DFT results

HSE06 run on VO (R-3m) finished: mean atomic volume = 9.9 Å3/atom; vs experimental value: VO (Fm-3m): volume = 8.74 Å³/atom (diffraction)
r2SCAN+U run on Zn₁₁Fe₂O₁₄ (R3m) finished: mean atomic volume = 11.6 Å3/atom
r2SCAN run on Ta₅Co₂C₅ (I4/mmm) finished: mean atomic volume = 11.2 Å3/atom
r2SCAN run on BaNi2N2 (I4/mcm) finished: mean atomic volume = 16.4 Å3/atom
r2SCAN run on GeWN₃ (P6₃/mmc), no spin finished: mean atomic volume = 10.9 Å3/atom
r2SCAN run on Ni₅Pt₇ (P4/mmm) finished: mean atomic volume = 13.5 Å3/atom
r2SCAN run on PbMg₂O₄ (Pmma) finished: mean atomic volume = 12.0 Å3/atom
r2SCAN run on WNF (Pbam) finished: mean atomic volume = 13.2 Å3/atom
r2SCAN+rVV10 run on Sc₂Ag₃Sb₃ (P4mm) finished: mean atomic volume = 22.6 Å3/atom
r2SCAN run on CrAgGe₂ (Amm2) finished: mean atomic volume = 19.1 Å3/atom
r2SCAN run on Ba₂Ru₂ZnSb₄ (Pm) finished: mean atomic volume = 27.3 Å3/atom
r2SCAN+rVV10 run on XeBr₂ (P4/m) finished: mean atomic volume = 42.2 Å3/atom
r2SCAN run on NiPd8In3 (Fmmm) finished: mean atomic volume = 15.7 Å3/atom
r2SCAN run on Zr₂CS₂ (P-3m1) finished: mean atomic volume = 19.2 Å3/atom
r2SCAN+U+rVV10 run on Y₂CoSnO₆ (R-3m) finished: mean atomic volume = 13.6 Å3/atom
r2SCAN run on HfZr₃C₂ (Imm2) finished: mean atomic volume = 17.2 Å3/atom
r2SCAN+rVV10 run on YNbPd₂Se₅ (P2₁/c) finished: mean atomic volume = 21.8 Å3/atom
r2SCAN+U run on MnScTiO5 (P21/c) finished: mean atomic volume = 10.9 Å3/atom
r2SCAN+U run on ramsdellite MnO₂ finished: mean atomic volume = 10.0 Å3/atom; vs experimental value: volume = 9.87 Å³/atom (diffraction)
r2SCAN+U run on Fe₂W₃O₁₂ (Pc) finished: mean atomic volume = 13.9 Å3/atom
r2SCAN+rVV10 run on Sc₂TiSnO₆ (R-3) finished: mean atomic volume = 13.5 Å3/atom
HSE06 run on Cs4Ag2WSiS8 (C2) finished: mean atomic volume = 32.9 Å3/atom
r2SCAN run on HfTa₂W₄ (C2/m) finished: mean atomic volume = 17.0 Å3/atom
r2SCAN run on AgAsO3 (R-3) finished: mean atomic volume = 11.9 Å3/atom; vs experimental value: AgAsO3 (Pca21): volume = 13.57 Å³/atom (diffraction)
r2SCAN run on Nb₂CoP (P2₁/m) finished: mean atomic volume = 14.4 Å3/atom
r2SCAN run on La₃V₄Fe₃ (P-3m1) finished: mean atomic volume = 21.6 Å3/atom
r2SCAN run on Ca₂Ga(CN₂)₂N (R3m) finished: mean atomic volume = 13.4 Å3/atom
r2SCAN+rVV10 run on Sn₂Nb₂O₅ (P2₁/c) finished: mean atomic volume = 15.4 Å3/atom
r2SCAN run on AgMg2(PO4)2 (P21/c) finished: mean atomic volume = 11.8 Å3/atom
r2SCAN run on TiWN₃ (C2/m) finished: mean atomic volume = 9.8 Å3/atom
r2SCAN+D4 run on TiAg₂ (P6/mmm) finished: mean atomic volume = 16.8 Å3/atom
r2SCAN+U run on YScVO₄ (Pnma) finished: mean atomic volume = 11.5 Å3/atom